We ran r2SCAN on Al4 Mo1 Ti4 in I4/mmm and found that its mean atomic volume is 16.0 Å^3/atom.
When NbMnAs in P4/nmm is calculated with r2SCAN, the mean atomic volume is 14.8 Å^3/atom.
We ran r2SCAN+U on Fe2 Mn1 O6 Tc1 in R32 and found that its mean atomic volume is 10.7 Å^3/atom.
We ran HSE06+D3 on Br1 N1 Th1 in P4/nmm and found that its mean atomic volume is 20.1 Å^3/atom.
We ran r2SCAN+rVV10 on H1 La1 O2 in I4/mcm and found that its mean atomic volume is 11.4 Å^3/atom.
When Zn2(OH)4·5H2O in C2 is calculated with r2SCAN+rVV10, the mean atomic volume is 8.0 Å^3/atom.
We ran r2SCAN+rVV10 on Cs2NiP2 in Cmcm and found that its mean atomic volume is 29.1 Å^3/atom.
When Cl1 H3 O1 in R3m is calculated with r2SCAN+D4, the mean atomic volume is 11.2 Å^3/atom.
When V5F17 in C2/m is calculated with r2SCAN+U, the mean atomic volume is 17.9 Å^3/atom.
When Al1 Cu1 La2 O5 in P-6m2 is calculated with PBE, the mean atomic volume is 15.8 Å^3/atom.
We ran r2SCAN on Fe1 Mg3 S4 in Pm-3m and found that its mean atomic volume is 17.1 Å^3/atom.
When Gd6 O7 Se2 in P-3m1 is calculated with PBE, the mean atomic volume is 16.9 Å^3/atom.
We ran r2SCAN on Ba3Ir4Tl4 in I-43m and found that its mean atomic volume is 26.8 Å^3/atom.
We ran r2SCAN on Al2 B12 Ca3 Si2 in I4/mmm and found that its mean atomic volume is 12.2 Å^3/atom.
We ran r2SCAN on As1 Li3 Se4 in Pmn21 and found that its mean atomic volume is 24.1 Å^3/atom.
When Cu2FeGeS4 in P-4m2 is calculated with r2SCAN, the mean atomic volume is 18.9 Å^3/atom. As measured, Cu2FeGeS4 (I-42m) has a volume of 18.63 Å³/atom (diffraction).
We ran r2SCAN on Ce1 La2 O5 in Pnma and found that its mean atomic volume is 17.2 Å^3/atom.
We ran r2SCAN on Na2 O4 Zn3 in C2/m and found that its mean atomic volume is 12.4 Å^3/atom.
We ran r2SCAN on KPt2S3 in R-3m and found that its mean atomic volume is 23.2 Å^3/atom. Measurements on KPt2S3 (R-3m) find a volume of 22.63 Å³/atom (diffraction).
We ran r2SCAN on Ba1 Ni2 Pb1 in P4mm and found that its mean atomic volume is 23.1 Å^3/atom.
We ran r2SCAN on Ca1 O4 Tl2 in Cmcm and found that its mean atomic volume is 13.9 Å^3/atom. In experiments on it, the volume is 13.72 Å³/atom (diffraction).
We ran r2SCAN+U on Be1 F9 Ni2 in P1 and found that its mean atomic volume is 10.3 Å^3/atom.
When Br2 S1 in Fdd2 is calculated with r2SCAN+rVV10, the mean atomic volume is 31.5 Å^3/atom.
We ran r2SCAN on Cs1 Gd1 Te3 Zn1 in Cmcm and found that its mean atomic volume is 37.4 Å^3/atom. Measurements on it find a volume of 35.98 Å³/atom (153 K, diffraction).